First-principles data

According to DFT (r2SCAN), ZnIn2SnO6 (R3) has a net moment of 0.00 μB/atom.

According to DFT (r2SCAN), NiPt₂ (Pnma) has an energy of formation of -0.10 eV/atom.

At the DFT (r2SCAN) level, the (101) surface of Pt3Si (Pnma) shows a work function of 5.40 eV.

According to r2SCAN+rVV10, ilmenite-type lithium metaarsenate has a net moment of 0.00 μB/atom.

At the hybrid DFT (HSE06) level, Zn₂SeS (P4̄m2) shows a calculated least direct gap of 2.76 eV.

As measured, Na2GeS3 (P21/c) has a density of 2.51 g/cm³ (monoclinic). According to r2SCAN+rVV10, Na₂GeS₃ (P2₁/c) has a density of 2.61 g/cm³, an energy above competing phases of -10 meV/atom and a cohesive energy of 3.59 eV/atom.

In the lab, SrYSi4N7 (P63mc) shows a volume of 11.57 Å³/atom (diffraction). According to r2SCAN+rVV10, SrYSi₄N₇ (P6₃mc) has a volume of 11.8 Å³/atom.

At the DFT (r2SCAN) level, Mn₅CuGa₄ (P4/mmm) shows a net moment of 0.42 μB/atom.